Simulation summary

Within r²SCAN+rVV10, CdSnSCl₂ (Cmcm) is found to have a lattice parameter along the a axis of 3.978 Å, a b-axis lattice constant of 12.96 Å and a unit-cell parameter c of 9.571 Å.

Mg substituting for Al (Mg_{Al}) in In₃GaAl₂N₆ (C2) (1 in 8) was studied in r2SCAN, where its lattice parameter along the a axis equals 10.45 Å, its b-axis lattice constant equals 4.707 Å, its unit-cell parameter c equals 6.694 Å, its average of the 4 shortest interatomic distances from the doping site equals 2.073 Å and its ΔV_atom/V_atom equals 0.988 %.

Within PBEsol, barium titanate (BaTiO₃) (Amm2) is found to have a lattice parameter along the a axis of 3.950 Å, a b-axis lattice constant of 5.657 Å and a unit-cell parameter c of 5.677 Å. When it is measured, a = 3.99, b = 5.669, c = 5.682 Å (diffraction, on the paper's own axes).

W substituting for Ru (W_{Ru}) in ruthenium diboride (RuB₂) (Pmmn) (1 in 8) was studied in r2SCAN, where its lattice parameter along the a axis equals 2.883 Å, its b-axis lattice constant equals 4.631 Å, its unit-cell parameter c equals 4.055 Å, its average of the 8 shortest interatomic distances from the doping site equals 2.224 Å and its ΔV_atom/V_atom equals 0.701 %.

Within r2SCAN, Sn substituting for Al (Sn_{Al}) (site 3 of 4) in ScHf₃Al₈ (P3m1) (1 in 24) is found to have a lattice parameter along the a axis of 5.261 Å, a unit-cell parameter c of 8.727 Å, an average of the 6 shortest interatomic distances from the doping site of 2.737 Å and a ΔV_atom/V_atom of 1.071 %.

KYIn2I6 (R3) was studied in HSE06, where its lattice parameter along the a axis equals 8.628 Å and its unit-cell parameter c equals 22.29 Å.

SnGeSi14 (P1) was studied in PBEsol, where its lattice parameter along the a axis equals 3.893 Å, its b-axis lattice constant equals 3.896 Å and its unit-cell parameter c equals 25.62 Å.

Re substituting for Ni (Re_{Ni}) in Cu3Au-type MnNi₃ (1 in 24) was studied in PBEsol (remark: doubtful), where its lattice parameter along the a axis equals 3.516 Å, its average of the 12 shortest interatomic distances from the doping site equals 2.507 Å and its ΔV_atom/V_atom equals 1.028 %.

Within r2SCAN, Mn substituting for Si (site 1 of 2) in B3Si (Imma) (1 in 16) is found to have a lattice parameter along the a axis of 8.376 Å, a b-axis lattice constant of 12.59 Å, a unit-cell parameter c of 6.203 Å, an average of the 2 shortest interatomic distances from the doping site of 2.058 Å and a ΔV_atom/V_atom of 0.373 %.

Within r2SCAN, Zn substituting for Al (Zn_{Al}) (9-fold site) in La₃Cu₂Al₃ (P2₁/m) (1 in 12) is found to have a lattice parameter along the a axis of 4.643 Å, a b-axis lattice constant of 15.23 Å, a unit-cell parameter c of 5.686 Å, an average of the 2 shortest interatomic distances from the doping site of 2.571 Å and a ΔV_atom/V_atom of -0.252 %.

Within r2SCAN, Bi substituting for Sn (Bi_{Sn}) (site 1 of 2) in PbSn₃Te₄ (Cmmm) (1 in 12) is found to have a lattice parameter along the a axis of 9.067 Å, a b-axis lattice constant of 12.86 Å, a unit-cell parameter c of 4.539 Å, an average of the 6 shortest interatomic distances from the doping site of 3.179 Å and a ΔV_atom/V_atom of 0.280 %.

YGe (Pnma) was studied in r2SCAN, where its lattice parameter along the a axis equals 7.968 Å, its b-axis lattice constant equals 3.940 Å, its unit-cell parameter c equals 5.784 Å, its ρ equals 5.909 g/cm3, its ⟨d_NN⟩ equals 2.810 Å and its shortest interatomic contact equals 2.652 Å.

Bi substituting for Te in AuCuTeSe3 (P21/m) (1 in 8) was studied in r2SCAN, where its lattice parameter along the a axis equals 4.719 Å, its b-axis lattice constant equals 7.546 Å, its unit-cell parameter c equals 8.311 Å, its average of the 3 shortest interatomic distances from the doping site equals 2.762 Å and its ΔV_atom/V_atom equals -0.034 %.

Ba₃RuN₃ (P6₃/m) was studied in r2SCAN, where its lattice parameter along the a axis equals 8.225 Å and its unit-cell parameter c equals 5.511 Å.

Within r2SCAN, Sb substituting for Te (Sb_{Te}) (site 1 of 2) in MgCu₂SiSTe₃ (Cm) (1 in 12) is found to have a lattice parameter along the a axis of 8.427 Å, a b-axis lattice constant of 8.430 Å, a unit-cell parameter c of 6.980 Å, an average of the 4 shortest interatomic distances from the doping site of 2.604 Å and a ΔV_atom/V_atom of -0.086 %.

Within r2SCAN, Zn substituting for Mn in ZrMnGe2 (P4/nmm) (1 in 8) is found to have a lattice parameter along the a axis of 3.813 Å, a unit-cell parameter c of 9.579 Å and an average of the 8 shortest interatomic distances from the doping site of 2.642 Å.

Li substituting for Cu (site 2 of 2) in Cu3V2O8 (P21/c) (1 in 6) was studied in r2SCAN (remark: not the ground state), where its lattice parameter along the a axis equals 6.209 Å, its b-axis lattice constant equals 7.913 Å, its unit-cell parameter c equals 6.404 Å, its average of the 4 shortest interatomic distances from the doping site equals 2.030 Å and its ΔV_atom/V_atom equals -0.943 %.

orthorhombic calcium hafnate (Pnma) was studied in r2SCAN, where its lattice parameter along the a axis equals 5.734 Å, its b-axis lattice constant equals 7.968 Å and its unit-cell parameter c equals 5.555 Å. When it is measured, a = 5.733, b = 7.98, c = 5.57 Å (powder, X-ray diffraction, on the paper's own axes).

Ga substituting for Al (Ga_{Al}) (5-fold site) in Ti₂CoCu₃Al₂ (Pm) (1 in 8) was studied in r2SCAN, where its lattice parameter along the a axis equals 5.638 Å, its b-axis lattice constant equals 3.281 Å, its unit-cell parameter c equals 5.782 Å and its ΔV_atom/V_atom equals -0.058 %.

Within r2SCAN, Cd substituting for Mg (Cd_{Mg}) (12-fold site) in Mg₂ScCu (C2/m) (1 in 16) is found to have a lattice parameter along the a axis of 6.341 Å, a b-axis lattice constant of 6.340 Å, a unit-cell parameter c of 8.342 Å, an average of the 12 shortest interatomic distances from the doping site of 3.175 Å and a ΔV_atom/V_atom of -0.706 %.

ordered InP₀.₂As₀.₈ (Imm2) was studied in HSE06, where its lattice parameter along the a axis equals 4.287 Å, its b-axis lattice constant equals 21.44 Å, its unit-cell parameter c equals 6.058 Å, its ρ equals 5.397 g/cm3, its ⟨d_NN⟩ equals 2.609 Å and its shortest interatomic contact equals 2.564 Å.

Within r2SCAN, P substituting for S (P_{S}) (next to 1 Ti and 2 Zr) in a sheet of ordered Zr₀.₇₅Ti₀.₂₅S₂ (1 in 24) is found to have a lattice parameter along the a axis of 7.242 Å, a thickness t measured between outermost atomic centres of 2.957 Å, an average of the 3 shortest interatomic distances from the doping site of 2.524 Å and a per-atom area change ΔA/A_0 of -0.555 %.

InGa₅PSb₅ (P3m1) was studied in r2SCAN, where its lattice parameter along the a axis equals 4.311 Å and its unit-cell parameter c equals 21.17 Å.

Within r2SCAN, ordered InP₀.₈₇₅As₀.₁₂₅ (Pmmm) is found to have a lattice parameter along the a axis of 3.893 Å, a b-axis lattice constant of 7.805 Å and a unit-cell parameter c of 11.05 Å.

Y substituting for Mg (Y_{Mg}) in magnesium oxide (MgO) (Fm-3m) (1 in 27) was studied in r2SCAN, where its lattice parameter along the a axis equals 4.254 Å, its average of the 6 shortest interatomic distances from the doping site equals 2.206 Å and its ΔV_atom/V_atom equals 4.322 %.

Within r2SCAN, Zr4AlAs (P4/mcc) is found to have a lattice parameter along the a axis of 6.659 Å and a unit-cell parameter c of 5.499 Å.

Within r2SCAN, P substituting for C in La6In2CO (Fm-3m) (1 in 4) is found to have a lattice parameter along the a axis of 10.43 Å, an average of the 6 shortest interatomic distances from the doping site of 2.773 Å and a ΔV_atom/V_atom of 2.492 %.

Sr substituting for Ca in Ca2SnO4 (Pbam) (1 in 8) was studied in r2SCAN, where its lattice parameter along the a axis equals 5.788 Å, its b-axis lattice constant equals 9.772 Å, its unit-cell parameter c equals 3.280 Å, its average of the 7 shortest interatomic distances from the doping site equals 2.520 Å and its ΔV_atom/V_atom equals 1.780 %.

Cu₃AsS₂Se₂ (Fmm2) was studied in r2SCAN, where its lattice parameter along the a axis equals 7.575 Å, its b-axis lattice constant equals 7.705 Å, its unit-cell parameter c equals 10.80 Å, its ρ equals 5.138 g/cm3, its ⟨d_NN⟩ equals 2.303 Å and its average nearest-neighbor distance around As (CN = 4) equals 2.356 Å.

Within r2SCAN, Sn substituting for Sb (Sn_{Sb}) in ordered Al₀.₇₅Ga₀.₂₅Sb₀.₇₅As₀.₂₅ (R3m) (16.7% Sn) is found to have a lattice parameter along the a axis of 8.568 Å, a unit-cell parameter c of 10.49 Å, an average of the 4 shortest interatomic distances from the doping site of 2.643 Å and a ΔV_atom/V_atom of 0.185 %.

Ga substituting for Zn (Ga_{Zn}) in ordered Mg₀.₂₅Hg₀.₅Zn₀.₂₅S (R3m) (1 in 4) was studied in r2SCAN, where its lattice parameter along the a axis equals 4.065 Å, its unit-cell parameter c equals 39.87 Å, its average of the 4 shortest interatomic distances from the doping site equals 2.402 Å and its ΔV_atom/V_atom equals 1.333 %.

Within PBEsol, Na substituting for Zn in CuZn (R-3m) (under +1.5% of biaxial strain in the (111) plane, 1 in 16) is found to have a lattice parameter along the a axis of 4.182 Å, a unit-cell parameter c of 5.050 Å, an average of the 8 shortest interatomic distances from the doping site of 2.652 Å and a ΔV_atom/V_atom of 0.910 %.